{"compound": "CeCoRu", "space_group": "#74", "method": "PET-OMat-S (machine-learned potential)", "remark": "without LO-TO splitting", "highest-frequency Γ mode without LO–TO splitting [1/cm]": 256}
{"compound": "Ag2O2Sr", "space_group": "#164", "system": "with the lattice vectors of Na2SrO2", "method": "DFT-PBEsol", "bulk elastic modulus [GPa]": 110}
{"compound": "BaAg2GeS3Se", "space_group": "P21", "method": "DFT-PBEsol", "formation energy [eV/atom]": -0.8}
{"compound": "PtAuAg2", "space_group": "R-3m", "system": "+1.2% uniaxial strain along [0001]", "method": "DFT-r2SCAN", "remark": "doubtful", "E_strained − E_unstrained [meV/atom]": 1.009}
{"compound": "O9Pb3Ti2Zr", "space_group": "#6", "system": "uniaxially strained by +2.4% along [001], zero transverse strain", "method": "DFT-PBEsol", "E_strained − E_unstrained [meV/atom]": 3.732, "uniaxial stress σ (positive in tension) [GPa]": 2.828}
{"compound": "Al4AsGaSb4", "space_group": "#44", "system": "under 2 GPa pressure", "method": "revTPSS", "electron effective mass m* [mₑ]": 0.13}
{"compound": "Pt7Cu", "space_group": "Fm-3m", "system": "-2% uniaxial strain along [111]", "method": "PET-OMAD-S (machine-learned potential)", "volume [Å³ per atom]": 15, "measured": "unstrained Pt7Cu (Fm-3m): volume 14.77 Å³/atom (diffraction)"}
{"compound": "CsF6Pt", "space_group": "#166", "system": "ε_[1-100] = -2%, uniaxial", "method": "DFT-PBEsol", "remark": "doubtful: this method may have relaxed the cell to another structure than the given one", "DOS within ~0.2 eV of EF [states/eV per atom]": 1.633, "E_strained − E_unstrained [meV/atom]": 0.899, "uniaxial stress σ (positive in tension) [GPa]": -0.551}
{"compound": "Al3Hf2Mn4", "space_group": "#164", "method": "MN15-L", "calculated E_gap [eV]": 0.0}
{"compound": "NbSe4Te2W2", "space_group": "#156", "method": "r²SCAN+rVV10", "DOS within ~0.2 eV of EF [states/eV per atom]": 0.503}
{"compound": "CoPt12Pd3", "space_group": "P4/mmm", "method": "MACE-MPA-0 (machine-learned potential)", "softest optical mode frequency at q = 0 (negative if unstable) [1/cm]": 42.46}
{"compound": "BiNaO6Ti2", "space_group": "#15", "method": "HISS", "remark": "doubtful", "hole conductivity effective mass (directional harmonic mean) [mₑ]": 2.519}
{"compound": "L12 MnPt3", "space_group": "#221", "system": "moments aligned ↑↑↓↓", "method": "r²SCAN+SOC", "remark": "doubtful", "energy difference ΔE with respect to the FM-initialised solution [meV per Mn atom]": 25.66}
{"compound": "W8Zn", "space_group": "#139", "method": "vdW-DF-cx", "remark": "doubtful: it includes the strain energy of another functional's geometry", "formation energy [eV/atom]": 0.1}
{"compound": "monoclinic O2Zr", "system": "ε_[001] = -3%, uniaxial", "method": "HSE06@PBE", "calculated E_gap [eV]": 5.7, "measured": "unstrained O2Zr (P21/c): band gap 5.3 eV"}
{"compound": "AlCu3In2Pt6", "space_group": "#12", "method": "PET-OMat-S (machine-learned potential)", "G_VRH [GPa]": 62.14, "modulus of elasticity (Hill average) [GPa]": 166.5, "Poisson's ratio (Hill)": 0.340, "longitudinal acoustic velocity (polycrystalline average) [km/s]": 4.181, "S-wave velocity of the polycrystalline material [km/s]": 2.059, "elastic Debye temperature θD [K]": 277.4}
{"compound": "MnS2Te", "space_group": "#166", "system": "-2% equibiaxial strain in (0001)", "method": "DFT (LDA)", "net spin moment [μB per atom]": 0.5}
{"compound": "BrISn", "space_group": "#62", "method": "DD-RSH-CAM", "calculated E_gap [eV]": 3.2}
{"compound": "B3GaN4", "space_group": "#44", "method": "DFT (LDA)", "calculated smallest direct gap [eV]": 2.077}
{"compound": "Au2Pd6Re", "space_group": "#12", "method": "DFT-r2SCAN", "cell parameter a [angstrom]": 8.834, "unit-cell parameter b [angstrom]": 3.961, "c-axis length [angstrom]": 8.346, "crystallographic density Dx [g/cm³]": 14.64, "mean nearest-neighbor separation [angstrom]": 2.723, "conventional unit cell angle β [deg]": 108.8}
{"compound": "C5H4Cl2OS2", "space_group": "#15", "system": "with the lattice vectors of C5H4Br2OS2", "method": "SevenNet-0+D3(BJ) (machine-learned potential)", "G_VRH [GPa]": 4.63, "modulus of elasticity (Hill average) [GPa]": 11.84, "Poisson's ratio (Hill)": 0.279}
{"compound": "C8H10N2", "space_group": "#14", "method": "rVV10", "softest optical mode frequency at q = 0 (negative if unstable) [1/cm]": 51.93}
{"compound": "Cu2O2Sr", "space_group": "#141", "system": "+1.5% equibiaxial strain in (110)", "method": "LDA (VWN)", "calculated E_gap [eV]": 1.7, "measured": "Cu2O2Sr (I41/amd): band gap 3.2 eV (p-type)"}
{"compound": "Au6GeIn", "space_group": "#69", "method": "DFT-r2SCAN", "volume [Å³ per atom]": 18}